SevenNet-l3i5 (machine-learned potential) predicts that HfV2B6 (P6/mmm) has a GH of 147.4 GPa, a Young's modulus (Voigt–Reuss–Hill average) of 375.6 GPa, an elastic stiffness coefficient c11 of 544.4 GPa, an elastic stiffness coefficient c12 of 205.9 GPa, an elastic stiffness coefficient c13 of 151.8 GPa and an elastic stiffness coefficient c33 of 417.9 GPa.
SCAN+rVV10 predicts that substitutional Rh on the Zr site (Rh_Zr) (6-fold site) in hexagonal ZrO (1-in-18 replacement) has an electronic density of states near the Fermi level (within about 0.4 eV) of 0.212 states/eV per atom.
PBEsol predicts that the (100) surface of Au3Ag4 (C2/m) (12.3 Å film) has an E_vac − EF of 4.9 eV.
r2SCAN predicts that the Ni2AgCu5(110) surface (Pmm2) (10.4 Å thick film) has a nearest-neighbor distance averaged over all atoms of 2.484 angstrom, a separation of the film's two opposite outermost atomic planes of 8.861 angstrom and a closest atom–atom distance of 2.441 angstrom.
HSE06 predicts that BaSrGeSe4 (P21/m) has an a-axis lattice constant of 7.120 angstrom, a lattice constant b of 7.094 angstrom and a cell length c of 8.847 angstrom.
r2SCAN gives substitutional Pt on the Ni site (Pt_Ni) in Y2NiGe3 (P6/mmm) (1-in-4 replacement) an electronic density of states near the Fermi level (within about 0.4 eV) of 0.342 states/eV per atom.
r2SCAN predicts that EuGa (C2/m) has a magnetic moment per atom of 3.5 μB/atom.
r2SCAN predicts that a neutral Fe-on-P antisite defect (Fe_P) in Fe5GaP (P4/mmm) (28-atom supercell) has an electronic density of states near the Fermi level (within about 0.4 eV) of 0.506 states/eV per atom, a spin polarisation in the vicinity of the Fermi level of -32.15 %, a M_tot per cell of 48.92 μB and a highest spin magnetic moment among all atomic sites of 2.568 μB.
TASK predicts that Zr4MoC4 (I4/m) has an electronic density of states near the Fermi level (within about 0.4 eV) of 0.390 states/eV per atom.
r2SCAN+SOC predicts that a neutral P vacancy (site 2 of 3) in In6Al2N5P3 (Cm) (32-atom cell, from the pure elements) (remark: doubtful: it includes the strain energy of another functional's geometry) has a formation enthalpy of 1.4 eV.
PET-MAD-S 1.6 (machine-learned potential) gives ScTi2N3 (Immm) a minimum optical phonon frequency ω_min at the Γ point (imaginary modes negative) of 224.7 cm^-1.
HSE06 predicts that CaZn (Pm-3m) has a calculated Eg of 0.0 eV.
BEEF-vdW predicts that the Rh4InSe8(001) surface (F-43m) (15.8 Å thick film) has an electronic density of states near the Fermi level (within about 0.2 eV) of 0.505 states/eV per atom.
LDA predicts that a neutral In vacancy (V_In) (site 2 of 2) in In2Al3BAs6 (Cm) (36-atom supercell, referenced to the pure elements) has a formation enthalpy of 2.6 eV.
r2SCAN+D3(BJ) predicts that AlIn5Ga2Te4Se4 (Pm) has a reciprocal of the direction-averaged inverse hole effective mass of 0.301 m₀ and a mixing energy relative to In3GaTe2Se2 and Al3GaTe2Se2 in the R3m structure of -3.392 meV/atom.
DD-r2SCANH gives Pb3TiO5 (P21) a calculated width of the largest electronic gap close to EF of 4.278 eV and a calculated energy of the lowest unoccupied state relative to the highest occupied state of 4.278 eV.
PBEsol predicts that SnGe2SiTe2S6 (P1) has an electron effective mass of 0.59 m₀.
r2SCAN+SOC predicts that the B2 ScPt(110) surface (11.5 Å thick film) (remark: doubtful: it includes the strain energy of another functional's geometry) has a specific surface energy of 1.2 J m-2.
r2SCAN predicts that Mg2Hg4Se5S (P1) has an average distance d_avg from Se to the 4 nearest atoms of 2.640 angstrom.
r2SCAN predicts that a neutral Al-on-Y antisite defect (Al_Y) in YNi4Al (Cmmm) (36-atom supercell) has an electronic density of states near the Fermi level (within about 0.4 eV) of 0.658 states/eV per atom.
HSE06 gives a neutral In vacancy (V_In) (site 1 of 3) in In6P5As (C2) (36-atom supercell) a calculated width of the largest electronic gap close to EF of 1.054 eV and a calculated energy of the lowest unoccupied state relative to the highest occupied state of 0.000 eV.
PBEsol predicts that Cd substituting for Ag in Ni3AgCu4 (Pmm2) (1 in 4) has an electronic density of states near the Fermi level (within about 0.4 eV) of 0.957 states/eV per atom and a highest spin magnetic moment among all atomic sites of 0.000 μB.
mBEEF predicts that CaLa6Te8 (I4/mmm) (remark: doubtful) has an electronic density of states near the Fermi level (within about 0.4 eV) of 0.522 states/eV per atom.
PET-OMAD-S (machine-learned potential) predicts that CaMgAuIn (C2/m) (remark: without LO-TO splitting) has a highest-frequency Γ mode without LO–TO splitting of 249 cm^-1.
HSE06 predicts that a (10-10) surface slab of Hf2Ni4ZnGa (~10 Å thick, outermost Ni replaced by Co) (remark: doubtful) has an E_vac − EF of 3.7 eV.
BEEF-vdW predicts that the Ti4Co5Ag(110) surface (P4/mmm) (8.4 Å thick film) has an E_vac − EF of 4.4 eV.
PET-OMat-S (machine-learned potential) predicts that substitutional Au on the Co site (Au_Co) in CaCoSi (P4/nmm) (1-in-8 replacement) has a substitution energy of 0.8 eV.
PBEsol gives the NiTi2O5(001) surface (Cmcm) (9.8 Å thick film) a VBM depth below vacuum of 4.6 eV.
WC predicts that MnCo2Ni5 (Fmm2) has a calculated Eg of 0.0 eV.
When MgGeN2 (Pna21) is measured, the band gap is 4.28 eV (film, optical transmittance). HSEsol predicts that substitutional B on the Ge site (B_Ge) in orthorhombic MgGeN2 (1-in-8 replacement) (remark: doubtful: the cell isn't fully relaxed) has a calculated width of the largest electronic gap close to EF of 2.950 eV, a calculated energy of the lowest unoccupied state relative to the highest occupied state of 1.176 eV, a M_tot per cell of 1 μB and a highest spin magnetic moment among all atomic sites of 0.345 μB.
SevenNet-0 (machine-learned potential) predicts that La2RuAlO6 (R-3) has an elastic stiffness coefficient c44 of 43.20 GPa, a polycrystalline Poisson's ratio ν (Hill average) of 0.392, a longitudinal wave speed cL in a polycrystal of 5.749 km/s, a speed of sound (shear waves, polycrystal) of 2.428 km/s and a θD from the mean sound velocity of 356.8 K.
r2SCAN gives a neutral Mg-on-Sc antisite defect (Mg_Sc) in MgSc3O (Pm-3m) (40-atom supercell) an electronic density of states near the Fermi level (within about 0.4 eV) of 0.626 states/eV per atom.